ScAuAg in I4mm by HSE06 hybrid DFT → computed band gap 0.00 eV
hexagonal titanium(IV) sulfide in P6_3mc, #186, +2.4% biaxial strain in the (0001) plane, other dimensions held by r2SCAN+rVV10 → computed band gap 0.48 eV; vs experimental value: TiS2 (P-3m1): band gap 0.3 eV (give or take 0.1, an indirect gap, at an unstated temperature, by angle-resolved photoemission, on a nearly stoichiometric sample)
monoclinic calcium hafnium zirconium nitride Ca3Hf2ZrN6 in C2/m, #12 by DD-RSH-CAM+SOC → computed band gap 1.57 eV
monoclinic tricalcium tungstate in C2/m, #12, -3% uniaxial strain along [100] by DFT-LDA → computed band gap 3.09 eV; vs experimental value: unstrained Ca3WO6 (P21/c): band gap 3.6 eV (powder, diffuse reflectance)
PtCu5 in P4/mmm by BLYP → computed band gap 0.00 eV
hexagonal scandium nitride Sc2N in P6_3mc, #186, +3.6% biaxial strain in the (11-20) plane, other dimensions held by HSE06 hybrid DFT → computed band gap 0.00 eV
hexagonal Zn6SeS5 in P-62m, #189 by HSE06 hybrid DFT → computed band gap 1.29 eV
monoclinic lead sesquioxide in P2_1/c, #14, at 8 GPa by DFT (PBEsol) → computed band gap 1.05 eV
α-PbO2-type GeO2 in Pbcn by HISS → computed band gap 5.64 eV; vs experimental value: GeO2 (rutile, P42/mnm): band gap 4.68 eV (10 K, optical absorption)
Pd5SiP in P4/mmm, on the lattice of Ni5SiP by HSE06 hybrid DFT → computed band gap 0.00 eV
ZrCuGeSi in P4/nmm by HSEsol → computed band gap 0.00 eV
wurtzite gallium(III) arsenide, -3% biaxial strain in the (11-20) plane by r2SCAN meta-GGA → computed band gap 0.77 eV; vs experimental value: unstrained GaAs (phase not stated): band gap 1.42 eV (crystalline material)
tetragonal Pd3Pt intermetallic in I4/mmm, #139, on the lattice of Rh3Pt by HSE06 hybrid DFT → computed band gap 0.00 eV
cubic lithium yttrium palladium germanide LiYPdGe in F-43m, #216 by MVS → computed band gap 0.37 eV
BeCd2STe2 in I-4m2 by rSCAN → computed band gap 1.34 eV
monoclinic B2Al2PAs3 in Cm, #8 by r2SCAN meta-GGA → computed band gap 0.73 eV
NaN3 in C2/m by MN12-SX → computed band gap 5.41 eV
A15 V3Pt in Pm-3n, +1.6% biaxial strain in the (001) plane by DFT (PBEsol) → computed band gap 0.00 eV; vs experimental value: unstrained V3Pt (A15, Pm-3n): band gap 0 eV (a metal, no gap)
KAsF6 in R-3, -1.5% uniaxial strain along [0001] by HSE06 hybrid DFT → computed band gap 8.16 eV
orthorhombic vanadium molybdenum oxide V2MoO8 in Cmm2, #35, -1.5% uniaxial strain along [010] by optB88-vdW → computed band gap 1.01 eV
hexagonal MgRhAl intermetallic in P-62m, #189 by HSE06 hybrid DFT → computed band gap 0.00 eV
triclinic zirconium tantalum niobium oxide Zr2Ta5NbO12 in P1, #1 by DFT (PBEsol) → computed band gap 0.93 eV
orthorhombic cesium lithium copper bromide CsLiCu2Br4 in I222, #23, -0.5% uniaxial strain along [100] by DD-RSH-CAM (remark: doubtful: the differences between the cells may be largely numerical noise or rounding) → computed band gap 5.87 eV
trigonal Al6P5As in P3m1, #156, at 0.5 GPa by HSE06 hybrid DFT → computed band gap 1.97 eV